MACE-MPA-0 (machine-learned potential) run on Ga₃N₈V₃ (P6̄), +1.6% axial strain in the [112̄0] direction finished: strain energy Es = 0.563 meV/atom, uniaxial stress (tension positive) = 0.791 GPa
WC run on Ag₂Al₉Cu (P4/mmm), (001) plane strained biaxially by +2.4% finished: density of states within about 0.4 eV of the Fermi energy = 0.357 states/eV per atom
PBEsol run on Al₂BaO₆Ti (P4/mmm) finished: harmonic mean of the directional hole effective masses = 1.686 m0
PBEsol run on Al₆GaN₇ (R3m), (0001) plane strained biaxially by -0.5% finished: unit cell dimension a = 3.092 Å, c lattice constant = 53.38 Å, crystal density = 3.715 g/cc, nearest-neighbor distance averaged over all atoms = 1.894 Å, minimum first-shell distance around N = 1.885 Å, maximum first-shell bond length around nitrogen = 1.952 Å
PBEsol run on O3-CrKS₂, (0001) plane strained biaxially by -3.6% finished: net magnetic moment μ = 0.75 μB/atom
LDA run on Na2GeO3 (Cmc21) finished: volume per atom = 13.1 Å³ per atom; vs measured: volume = 13.83 Å³/atom (diffraction)
PET-OMat-S (machine-learned potential) run on VNiAg (Imm2) finished: volume per atom = 13.8 Å³ per atom
LDA run on Al2Sc2InN5 (C2/m) finished: crystal density = 5.392 g/cc, nearest-neighbor distance averaged over all atoms = 2.105 Å, unit cell dimension a = 10.22 Å, unit-cell parameter b = 3.051 Å, c lattice constant = 7.442 Å, ∠(a, c) of the conventional cell = 119.3 °
PBE run on Cr₆NdY (R3m) finished: unit cell dimension a = 5.269 Å, c lattice constant = 48.44 Å
PBE run on O₄TiV (I4̄m2) finished: volume per atom = 11.4 Å³ per atom
MACE-MPA-0 (machine-learned potential) run on MgO₂Zn (Cm) finished: formation energy per atom = -2.18 eV/atom
LDA run on Cu₂O (Pn3̄m) finished: wavenumber of the lowest-lying optical phonon at the Brillouin zone centre (negative if imaginary) = 58.32 1/cm
LDA run on S₂SnZn (P4mm) finished: formation energy per atom = -0.48 eV/atom
PBEsol run on MoSi₈W₃ (C2/m), (010) plane strained biaxially by +3% finished: density of states within about 0.4 eV of the Fermi energy = 0.161 states/eV per atom, strain energy Es = 39.91 meV/atom, average in-plane normal stress (+ tensile, − compressive) = 14.90 GPa
PBEsol run on O₃RbW (Pm3̄m) finished: volume per atom = 12.4 Å³ per atom
r²SCAN run on NbP (P6̄m2), (101̄0) plane strained biaxially by -2.25% finished: density of states within about 0.2 eV of the Fermi energy = 0.273 states/eV per atom, mean Fermi speed = 3.454 10⁵ m/s, strain energy Es = 19.84 meV/atom, average in-plane normal stress (+ tensile, − compressive) = -8.623 GPa
PBE run on HfN₅Nb₂Zr₂ (R3m), +1.6% biaxial strain in (0001), no Poisson relaxation finished: density of states within about 0.2 eV of the Fermi energy = 0.377 states/eV per atom, strain energy Es = 10.85 meV/atom, average in-plane normal stress (+ tensile, − compressive) = 8.962 GPa
PBE run on IInS₄Ti₂ (P4/mmm) finished: volume per atom = 27.2 Å³ per atom
EAM (force field) run on Ni2Cu5 (C2/m), +3.6% biaxial strain in the (001) plane finished: strain energy Es = 14.30 meV/atom, average in-plane normal stress (+ tensile, − compressive) = 4.698 GPa
PET-MAD-S 1.6 (machine-learned potential) run on Ga₂N₆ScY₃ (Pmmm) finished: formation energy per atom = -1.25 eV/atom
LDA run on CdSnP2 (R3m), -0.8% uniaxial strain along [1-100] finished: density of states within about 0.2 eV of the Fermi energy = 0.141 states/eV per atom, strain energy Es = 0.232 meV/atom, uniaxial stress (tension positive) = -0.393 GPa
PBE run on CuLaOS (P4/nmm), (110) plane strained biaxially by +1% (remark: without LO-TO splitting) finished: highest Γ-point phonon frequency = 453 1/cm
PBE run on NiAs-type MnN (remark: not the ground state) finished: volume per atom = 8.4 Å³ per atom
WC run on O₈Si₃Zr (R3m), under an applied pressure of 0.5 GPa finished: volume per atom = 20.1 Å³ per atom